rhombohedral Na₃Li(SO₄)₂·6H₂O (space group R3c) by optB88-vdW → calculated energy gap 5.25 eV
orthorhombic BaCrO₄ (barium chromate) (space group Pnma) by B3LYP → calculated Eg (direct) 4.80 eV; vs experiment: band gap 2.63 eV
cubic KI (potassium iodide) (space group Fm3̄m) by r2SCAN0 → stiffness matrix element C33 29.9 GPa, stiffness matrix element C44 4.0 GPa, stiffness matrix element C66 4.0 GPa; vs experiment: C44 3.7 GPa (295 K)
orthorhombic Ca₂Ge (dicalcium germanide) (space group Pnma) by optB88-vdW → ΔHf -0.72 eV per atom
Nd3Ni13B2 (space group P6/mmm) by rev-vdW-DF2 (remark: 4f moments left out) → spin magnetic moment μS on the nickel atom 0.24 μB
ZrGeO4 (space group I41/a) by PBE+D3 → a-axis length 4.890 Å, lattice parameter c 10.613 Å; vs experiment: a = 4.87, c = 10.57 Å (scheelite type)
orthorhombic SbSBr (antimony sulfobromide) (space group Pnma) by DFT-PBEsol → average volume per atom 26.2 Å3/atom; vs experiment: volume 26.75 Å³/atom (diffraction)
orthorhombic yttrium orthoferrite by DFT-HSE06 (remark: without LO-TO splitting) → highest phonon wavenumber at q = 0 (without LO–TO splitting) 666 1/cm
Heusler Co₂TiAl (space group Fm3̄m) by HSEsol → ΔHf -0.64 eV per atom; vs experiment: formation enthalpy -220 kJ/mol (powder, 298 K, high-temperature direct synthesis calorimetry)
orthorhombic CsBi₃Se₅ (space group Pnma) by PBE+D3 → ΔHf -0.60 eV per atom
Rb4Ge(P2S6)2 (space group C2/c), on the r2SCAN+rVV10 structure by G₀W₀@r2SCAN, plus r2SCAN's shift by spin-orbit coupling → calculated Eg (direct) 4.03 eV
cubic SiI₄ (tetraiodosilane) (space group Pa3̄) by HSE06+D3 → calculated energy gap 3.68 eV